[DFT-PBE] ZnSiN2 [R3m] (remark: without LO-TO splitting): highest-frequency Γ mode without LO–TO splitting = 986 1/cm
[PET-MAD-S 1.6 (machine-learned potential)] Ti2Nb3N5 (titanium niobium nitride) [C2/m] (remark: without LO-TO splitting): highest-frequency Γ mode without LO–TO splitting = 588 1/cm
[DFT (LDA)] intermetallic KCo2Zn9 [P6/mmm] (remark: without LO-TO splitting): highest-frequency Γ mode without LO–TO splitting = 346 1/cm
[PET-OMat-S (machine-learned potential)] In2BN3 [P3m1] (remark: without LO-TO splitting): highest-frequency Γ mode without LO–TO splitting = 1195 1/cm
[SevenNet-l3i5 (machine-learned potential)] Ce3ZrO8 (cerium zirconium oxide) [C2/m], under 20 GPa pressure (remark: without LO-TO splitting): highest-frequency Γ mode without LO–TO splitting = 632 1/cm
[MACE-MPA-0 (machine-learned potential)] intermetallic AuAl2Bi2 [C2/c] (remark: without LO-TO splitting): highest-frequency Γ mode without LO–TO splitting = 241 1/cm
[PET-OMat-S (machine-learned potential)] rutile tin dioxide [P42/mnm] (remark: without LO-TO splitting): highest-frequency Γ mode without LO–TO splitting = 704 1/cm; vs experiment: highest zone-centre phonon 779.2 cm⁻¹ (rutile, powder, Raman)
[rSCAN] rhombohedral germanium telluride (remark: without LO-TO splitting): highest-frequency Γ mode without LO–TO splitting = 161 1/cm; vs experiment: highest zone-centre phonon 127 cm⁻¹ (rhombohedral ferroelectric, Raman scattering)